[r2SCAN] LuPdZn₂ [Cmcm]: formation energy from the elements = -0.59 eV per atom
[r2SCAN] HoLiO₂ [R3̄m]: formation energy from the elements = -3.12 eV per atom
[r2SCAN] Lu₄Zn₁₅ [Pmmm]: formation energy from the elements = -0.28 eV per atom
[r2SCAN] Au₃CuS₂ [P1̄]: formation energy from the elements = -0.13 eV per atom
[r2SCAN] La₂MgO₄ [P4₂/ncm]: formation energy from the elements = -3.45 eV per atom
[r2SCAN+rVV10] GeKLaS₄ [P2₁]: formation energy from the elements = -1.53 eV per atom
[PBE0] zabuyelite (Li2CO3) [C2/c]: formation energy from the elements = -1.98 eV per atom [lab value: formation enthalpy -1200 kJ/mol (thermochemical compilation)]
[r2SCAN+rVV10] (C2H10N2)(Br2)Br2 [C2/m]: formation energy from the elements = -0.37 eV per atom
[r2SCAN+U] F₅Mn₂ [P2₁]: formation energy from the elements = -2.85 eV per atom
[r2SCAN+rVV10] CsZn3AlSe5 [P2221]: formation energy from the elements = -1.00 eV per atom
[PBE] KO₃PdSm [C2/m]: formation energy from the elements = -1.95 eV per atom
[r2SCAN] B₂OsV₂ [P4/mbm]: formation energy from the elements = -0.68 eV per atom
[PBE] CrFe₂Ge [I4/mmm]: formation energy from the elements = -0.03 eV per atom
[HSE06] YCuTe2 [P3m1]: formation energy from the elements = -1.12 eV per atom
[r2SCAN] ClIK₂ [P4/mmm]: formation energy from the elements = -1.88 eV per atom
[r2SCAN+U] NiSO4·H2O [C2/c]: formation energy from the elements = -1.42 eV per atom